Computed values

compound & symmetry & method & average volume per atom [Å³ per atom] & observed \\
\hline
monoclinic InGaAl4Sb2As4 & Cm, no. 8 & GAM & 27.4 & - \\
HfZrVTe$_4$Se$_2$ & #1 & r2SCAN+D3(BJ) & 27.3 & - \\
TaV2Rh3Ni6 & C2/m & r²SCAN & 12.2 & - \\
orthorhombic GdAlO$_3$ & - & GGA-PBEsol & 10.3 & volume = 10.38 Å³/atom (295 K, diffraction) \\